DFT results

half-Heusler YNiSb | HSE06 hybrid DFT | theoretical band gap: 0.45 eV
Cd<sub>3</sub>BeTe<sub>4</sub> in P-43m | r2SCAN+rVV10 | density: 5.71 g/cm³ | energy above competing phases: 30 meV/atom | cohesive energy: 2.71 eV/atom
BaPtIn<sub>3</sub> in I4mm | r2SCAN meta-GGA | density: 8.32 g/cm³ | energy above competing phases: 10 meV/atom | cohesive energy: 3.67 eV/atom | states at Fermi level: 0.49 per eV per atom
D019 MoRh<sub>3</sub> in P6<sub>3</sub>/mmc | r2SCAN meta-GGA | volume: 14.0 Å³/atom [experiment: volume 14.02 Å³/atom (diffraction)]